First-principles data

DFT-PBEsol predicts that In6AsSb5 (space group Cm, No. 8) (remark: doubtful: it includes the strain energy of another functional's geometry) has a formation energy per atom of -0.09 eV per atom. DFT-PBEsol gives InGaAl2O6 (space group Cm, No. 8) a formation energy per atom of -2.37 eV per atom. DFT (LDA) gives ordered HfSe1.5S0.5 (space group P-3m1, No. 164) (remark: doubtful: it includes the strain energy of another functional's geometry) a formation energy per atom of -1.47 eV per atom. PBE+D3(BJ) gives NbSSe (space group Cm, No. 8) a formation energy per atom of -1.00 eV per atom. DFT (r2SCAN) gives Ca8BiSb3O2 (space group Amm2, No. 38) a formation energy per atom of -1.83 eV per atom. SevenNet-l3i5 (machine-learned potential) predicts that VWSi4 (space group C2/m, No. 12) has a formation energy per atom of -0.40 eV per atom. MACE-MPA-0 (machine-learned potential) gives L12 LaPb3 (space group Pm-3m) a formation energy per atom of -0.45 eV per atom. Experiment gives LaPb3 (Pm-3m) a formation enthalpy of -229 kJ/mol (give or take 0.022, at 300 K, by direct isoperibol calorimetry). PET-OMat-S (machine-learned potential) predicts that ordered Al0.2Sc0.8N (space group I4/m, No. 87) has a formation energy per atom of -1.75 eV per atom.